{"formula": "hexagonal Mg4PCl5", "sg": "P-62m", "xc": "optB88-vdW", "lowest optical phonon at the zone centre (negative if imaginary) [cm⁻¹]": 69.67}
{"formula": "monoclinic Ag2MnSn2F14", "sg": "C2/m", "xc": "PBE+U", "net moment [μB per atom]": 0.26}
{"formula": "hexagonal GaSe (gallium monoselenide)", "sg": "P-6m2", "xc": "PBE+D3(BJ)", "lowest optical phonon at the zone centre (negative if imaginary) [cm⁻¹]": 18.58}
{"formula": "hexagonal ordered Ta0.5Nb0.5C", "sg": "P-6", "xc": "GGA-PBEsol", "remark": "without LO-TO splitting", "top optical phonon [cm⁻¹]": 785}
{"formula": "rhombohedral Zr4WSi5", "sg": "R-3m", "xc": "r²SCAN", "volume [Å³ per atom]": 18.8}
{"formula": "orthorhombic Co3Ag3Sn2", "sg": "Pmm2", "xc": "GGA-PBEsol", "energy of formation [eV per atom]": 0.21}
{"formula": "tetragonal Mn6AuZnN2", "sg": "P4/mmm", "xc": "GGA-PBE", "density of states within about 0.2 eV of the Fermi level [states/eV per atom]": 0.733, "spin polarisation near the Fermi level [%]": -7.72, "largest spin moment on one atom [μB]": 2.643}
{"formula": "Ti2CoCu", "sg": "P4/mmm", "xc": "PET-OMat-S (machine-learned potential)", "bulk modulus [GPa]": 141}
{"formula": "SrCaTi2O6", "sg": "P4/mmm", "xc": "PW91", "remark": "doubtful", "hole mass (harmonic mean over directions) [m_e]": 1.098}
{"formula": "tetragonal NbP (niobium monophosphide)", "sg": "I4_1md", "case": "+3% strain along [001], no Poisson relaxation", "xc": "PET-MAD-S 1.6 (machine-learned potential)", "lowest optical phonon at the zone centre (negative if imaginary) [cm⁻¹]": 169.3}
{"formula": "monoclinic MnFe5Co", "sg": "Cm", "case": "+1% biaxial strain parallel to (100)", "xc": "SevenNet-l3i5 (machine-learned potential)", "energy relative to the unstrained cell [meV/atom]": 2.472, "mean in-plane stress, positive in tension [GPa]": 3.428}
{"formula": "tetragonal In2GaAl3P6", "sg": "P-4m2", "case": "-1% biaxial strain parallel to (110)", "xc": "GGA-PBEsol", "hole mass (harmonic mean over directions) [m_e]": 0.260, "energy relative to the unstrained cell [meV/atom]": 1.590, "mean in-plane stress, positive in tension [GPa]": -1.175}
{"formula": "monoclinic Mg2Zn5O7", "sg": "Cm", "case": "-1.2% biaxial strain parallel to (001)", "xc": "GGA-PBEsol", "lattice constant a [Å]": 13.79, "lattice constant b [Å]": 3.199, "lattice constant c [Å]": 7.945, "density [g/cm³]": 4.945, "mean distance to the nearest neighbour [Å]": 1.962, "shortest distance from O to its first shell of neighbours [Å]": 1.953}
{"formula": "tetragonal Ta2MoSi6", "sg": "I4/mmm", "xc": "GGA-PBEsol", "energy of formation [eV per atom]": -0.53}
{"formula": "tetragonal HfGeO4 (hafnium germanate)", "sg": "I4_1md", "xc": "r²SCAN", "calculated smallest direct gap [eV]": 2.360}
{"formula": "marcasite-type ruthenium diantimonide", "sg": "Pnnm", "case": "(001) plane strained biaxially by +2.4%, remaining dimensions unchanged", "xc": "vdW-DF-C09", "energy relative to the unstrained cell [meV/atom]": 26.16, "mean in-plane stress, positive in tension [GPa]": 7.532}
{"formula": "orthorhombic ScPb2TaO6", "sg": "Amm2", "xc": "GGA-PBEsol", "volume [Å³ per atom]": 13.6}
{"formula": "trigonal MgSn3Zn2O6", "sg": "P3m1", "case": "at the lattice parameters of MgCd3Zn2O6", "xc": "GGA-PBE", "calculated band gap [eV]": 0.00}
{"formula": "K2PtCl6-type rubidium hexachlorotitanate(IV)", "xc": "GW (G0W0@PBE)", "calculated smallest direct gap [eV]": 4.818}
{"formula": "zincblende boron monophosphide", "xc": "PBE+D3", "remark": "doubtful", "volume [Å³ per atom]": 11.6, "lab value": "volume = 11.68 Å³/atom (diffraction)"}
{"formula": "rhombohedral InScO3", "sg": "R32", "xc": "SevenNet-l3i5 (machine-learned potential)", "elastic constant C44 [GPa]": 65.44, "Poisson's ratio (Hill average)": 0.326, "longitudinal speed of sound in a polycrystal [km/s]": 6.753, "transverse speed of sound in a polycrystal [km/s]": 3.433, "elastic Debye temperature [K]": 492.0}
{"formula": "ScAlO3", "sg": "R32", "xc": "r²SCAN", "mean electron mass [electron masses]": 2.00}
{"formula": "Cs2AuAlI6", "sg": "P4/mmm", "xc": "MACE-MPA-0 (machine-learned potential)", "energy of formation [eV per atom]": -0.99}
{"formula": "LiMnSnO4", "sg": "Pmc21", "case": "spins ferromagnetic", "xc": "HSE03", "largest spin moment on one atom [μB]": 3.774}
{"formula": "rhombohedral Al7P2As5", "sg": "R3m", "xc": "GFN1-xTB (tight binding)", "volume [Å³ per atom]": 21.5}
{"formula": "hunchunite (Au2Pb)", "case": "+2% biaxial strain parallel to (001)", "xc": "GGA-PBEsol", "remark": "doubtful", "energy relative to the unstrained cell [meV/atom]": 5.328}
{"formula": "tetragonal ordered InP0.5As0.5", "sg": "P-4m2", "xc": "LDA", "remark": "without LO-TO splitting", "top optical phonon [cm⁻¹]": 303}
{"formula": "FeCoPtNi", "sg": "Pmmm", "case": "-2% uniaxial strain along [010]", "xc": "GGA-PBEsol", "lattice constant a [Å]": 3.617, "lattice constant b [Å]": 3.534, "lattice constant c [Å]": 3.710, "density [g/cm³]": 12.90, "mean distance to the nearest neighbour [Å]": 2.528, "shortest distance from Co to its first shell of neighbours [Å]": 2.528}
{"formula": "Li2CO3", "sg": "P63/m", "xc": "GGA-PBE", "density [g/cm³]": 2.200, "mean distance to the nearest neighbour [Å]": 1.547, "lattice constant a [Å]": 4.822, "lattice constant c [Å]": 5.541, "mean distance from the Li site to its first shell of neighbours [Å]": 2.296, "lab value": "Li2CO3 (monoclinic, C2/c): density = 2.11 g/cm³"}
{"formula": "2H-Si0.5Ge0.5", "case": "-3% uniaxial deformation along [11-20]", "xc": "HSE", "calculated smallest direct gap [eV]": 1.012}
{"formula": "trigonal Si2CGe", "sg": "P3m1", "case": "-1% biaxial strain parallel to (0001)", "xc": "GGA-PBEsol", "lattice constant a [Å]": 3.409, "lattice constant c [Å]": 17.79, "density [g/cm³]": 3.918, "mean distance to the nearest neighbour [Å]": 2.048, "shortest distance from Ge to its first shell of neighbours [Å]": 2.266, "longest distance from Ge to its first shell of neighbours [Å]": 2.388}
{"formula": "monoclinic PdPtTe2Se2", "sg": "P2/m", "xc": "GGA-PBEsol", "density of states within about 0.2 eV of the Fermi level [states/eV per atom]": 0.415}